Simulation summary

At the DFT (PBEsol) level, TaMoN2 [P-3m1] (+1.6% biaxial strain in the (10-10) plane) shows a density of states within about 0.2 eV of the Fermi energy of 0.402 states/eV per atom, a mean carrier speed at the Fermi energy of 5.959 10⁵ m/s, an elastic strain energy of 11.45 meV atom⁻¹ and a direction-averaged in-plane stress σip (positive for tension) of 11.50 GPa.

According to DFT (PBEsol), a sheet of Se1 Te1 Ti1 (on the lattice of HfSeTe) (remark: doubtful) has a density of states within about 0.2 eV of the Fermi energy of 0.285 states/eV per atom.

At the r2SCAN meta-GGA level, FePd2Ni3 [P4mm] shows a density of states within about 0.2 eV of the Fermi energy of 1.091 states/eV per atom, a spin polarisation near the Fermi level of -72.20 % and a largest atomic spin magnetic moment of 3.060 μ_B.

At the vdW-DF-C09 level, VWO4 [I-4m2] shows a density of states within about 0.2 eV of the Fermi energy of 0.335 states/eV per atom.

At the MS2 level, 1T-PtSe2 [P-3m1, No. 164] (-3% biaxial strain in the (0001) plane, other dimensions held) shows a density of states within about 0.2 eV of the Fermi energy of 0.196 states/eV per atom and a mean carrier speed at the Fermi energy of 4.784 10⁵ m/s.

At the WC level, Co5Cu [P-3m1] (+0.8% biaxial strain in the (0001) plane) shows a density of states within about 0.2 eV of the Fermi energy of 1.076 states/eV per atom, a spin polarisation near the Fermi level of -69.29 % and a largest atomic spin magnetic moment of 1.706 μ_B.

According to DFT (PBEsol), Ce1 Dy1 Fe2 Si2 [P4mm, No. 99] (-1% biaxial strain in the (001) plane) has a density of states within about 0.2 eV of the Fermi energy of 1.770 states/eV per atom, a spin polarisation near the Fermi level of -58.62 %, a largest atomic spin magnetic moment of 4.703 μ_B, an elastic strain energy of 2.870 meV atom⁻¹ and a direction-averaged in-plane stress σip (positive for tension) of -2.475 GPa.

According to RPBE, β-tin Si has a density of states within about 0.2 eV of the Fermi energy of 0.357 states/eV per atom and a mean carrier speed at the Fermi energy of 12.73 10⁵ m/s.

According to DFT (PBEsol), Nb3 Sb1 Sn1 Zr3 [R3, No. 146] has a density of states within about 0.2 eV of the Fermi energy of 1.367 states/eV per atom.

At the DFT-LDA level, Cl6 Hf1 Zr1 [P312, No. 149] (at 3 GPa) shows a density of states within about 0.2 eV of the Fermi energy of 0.720 states/eV per atom.

At the r2SCAN meta-GGA level, C1 Ge1 Si6 [Cm, No. 8] (-2.4% biaxial strain in the (100) plane) shows a density of states within about 0.2 eV of the Fermi energy of 0.083 states/eV per atom, an elastic strain energy of 15.34 meV atom⁻¹ and a direction-averaged in-plane stress σip (positive for tension) of -5.748 GPa.

At the DFT (PBEsol) level, face-centered cubic Y shows a density of states within about 0.2 eV of the Fermi energy of 1.460 states/eV per atom, a mean carrier speed at the Fermi energy of 3.733 10⁵ m/s, a GH of 25.15 GPa, an isotropic Young's modulus in the Voigt–Reuss–Hill (VRH) scheme of 62.81 GPa, an elastic stiffness coefficient c11 of 62.24 GPa and an elastic stiffness coefficient c12 of 31.38 GPa. Experimentally, Y (P63/mmc) has a Young's modulus of 63.5 GPa (CRC handbook value). Experimentally, Y (hcp, P63/mmc) has a shear modulus of 25.8 GPa.

According to optB88-vdW, Cd1 Cu2 Hg1 S4 [P3m1, No. 156] has a density of states within about 0.2 eV of the Fermi energy of 0.591 states/eV per atom.

At the DFT (PBEsol) level, ScP [Fm-3m] (at 16 GPa) shows a density of states within about 0.2 eV of the Fermi energy of 0.135 states/eV per atom.

According to DFT-LDA, As3 Mo4 P1 [C2, No. 5] (-0.5% biaxial strain in the (100) plane) has a density of states within about 0.2 eV of the Fermi energy of 0.648 states/eV per atom, an elastic strain energy of 1.189 meV atom⁻¹ and a direction-averaged in-plane stress σip (positive for tension) of -2.346 GPa.

At the DFT (PBE) level, Al4 Mg1 [R-3m, No. 166] shows a density of states within about 0.2 eV of the Fermi energy of 0.427 states/eV per atom.

At the DFT (PBE) level, B2 HfPt shows a density of states within about 0.2 eV of the Fermi energy of 0.802 states/eV per atom and a mean carrier speed at the Fermi energy of 6.260 10⁵ m/s.

At the DFT (PBE) level, Mg1 Ni1 [Pm-3m, No. 221] shows a density of states within about 0.2 eV of the Fermi energy of 0.648 states/eV per atom.

According to rSCAN, Mg3 Sb1 [Pm-3m, No. 221] has a density of states within about 0.2 eV of the Fermi energy of 0.382 states/eV per atom.

According to optB88-vdW, Au1 Cu4 In3 [P-6m2, No. 187] has a density of states within about 0.2 eV of the Fermi energy of 0.320 states/eV per atom.

According to DFT (PBEsol), Co3 Pd2 Ru1 Si3 [Amm2, No. 38] has a density of states within about 0.2 eV of the Fermi energy of 0.878 states/eV per atom, a spin polarisation near the Fermi level of -30.20 % and a largest atomic spin magnetic moment of 0.789 μ_B.

At the LAK level, Ge1 Nb1 Si3 W1 [Cm, No. 8] (at 8 GPa) shows a density of states within about 0.2 eV of the Fermi energy of 0.232 states/eV per atom.

At the DFT (PBEsol) level, RuB4 [Pnnm] (-2.4% uniaxial strain along [100]) (remark: doubtful) shows a density of states within about 0.2 eV of the Fermi energy of 0.200 states/eV per atom.

At the optB86b-vdW level, Se4 Te1 Ti1 [Cmmm, No. 65] (at 1.5 GPa) shows a density of states within about 0.2 eV of the Fermi energy of 0.304 states/eV per atom.